{"compound": "LiZnSn₂", "space_group": "P-3m1", "method": "DFT (PBEsol)", "volume [Å³/atom]": 22.1}
{"compound": "PtNi₃GeSi₃", "space_group": "Pm", "system": "+2.4% biaxial strain in the (001) plane", "method": "MACE-MPA-0 (machine-learned potential)", "volume [Å³/atom]": 13.6}
{"compound": "Cu3MnVSb4", "space_group": "P63/mmc", "method": "DFT (PBE)", "net moment [μB/atom]": 0.19}
{"compound": "AuScO₂", "space_group": "P4/mmm", "method": "rVV10", "volume [Å³/atom]": 14.8}
{"compound": "In₃GaP₃As", "space_group": "R3m", "system": "+2% biaxial strain in the (0001) plane", "method": "DFT (PBEsol)", "lattice constant a [Å]": 4.197, "lattice constant c [Å]": 40.01, "density [g/cm³]": 4.749, "mean distance to the nearest neighbour [Å]": 2.504, "shortest distance from P to its first shell of neighbours [Å]": 2.358, "longest distance from P to its first shell of neighbours [Å]": 2.561}
{"compound": "Cs₂SnCdI₆", "space_group": "P4/m", "method": "AM05", "theoretical smallest direct gap [eV]": 1.487}
{"compound": "half-Heusler ErNiSb", "method": "DFT-LDA", "density of states within about 0.2 eV of the Fermi level [states/eV per atom]": 3.393, "mean Fermi velocity [10⁵ m/s]": 0.513, "spin polarisation near the Fermi level [%]": -92.06, "largest spin moment on one atom [μB]": 2.563}
{"compound": "HfGeO₄", "space_group": "Pmn2₁", "measured": "HfGeO4 (I41/a): volume = 10.34 Å³/atom (diffraction)", "method": "MACE-MPA-0 (machine-learned potential)", "volume [Å³/atom]": 18.3}
{"compound": "Ti₅Ge₃", "space_group": "P6₃/mcm", "measured": "formation enthalpy = -558 kJ/mol, or -0.723 eV per atom (give or take 0.052, by the third law with an estimated entropy, at 298 K, by Knudsen effusion mass spectrometry)", "method": "r2SCAN meta-GGA", "energy of formation [eV/atom]": -0.76}
{"compound": "cubic K₂SiF₆", "space_group": "Fm-3m", "system": "-1.5% uniaxial strain along [111]", "measured": "unstrained K2SiF6 (Fm-3m): optical gap = 9.6 eV (powder, 7.3 K, exciton peak in synchrotron VUV luminescence excitation spectrum)", "method": "HSEsol", "theoretical band gap [eV]": 9.77}
{"compound": "beta-Ge₃N₄", "system": "-1.5% uniaxial strain along [0001]", "method": "SevenNet-l3i5+D3(BJ) (machine-learned potential)", "volume [Å³/atom]": 12.4}
{"compound": "SnGe₃Se₄", "space_group": "Pm", "system": "-3.6% uniaxial strain along [010]", "method": "rev-vdW-DF2", "remark": "doubtful: the result may have an error that comes from the set-up or the analysis", "mean electron mass [m_e]": 0.47}